Calculated properties

1. CuAl [P6̄m2], -0.75% uniaxial strain along [0001]: PBE average volume per atom 13.7 Å^3/atom [measured: unstrained CuAl (C2/m): volume = 14.03 Å³/atom (diffraction)]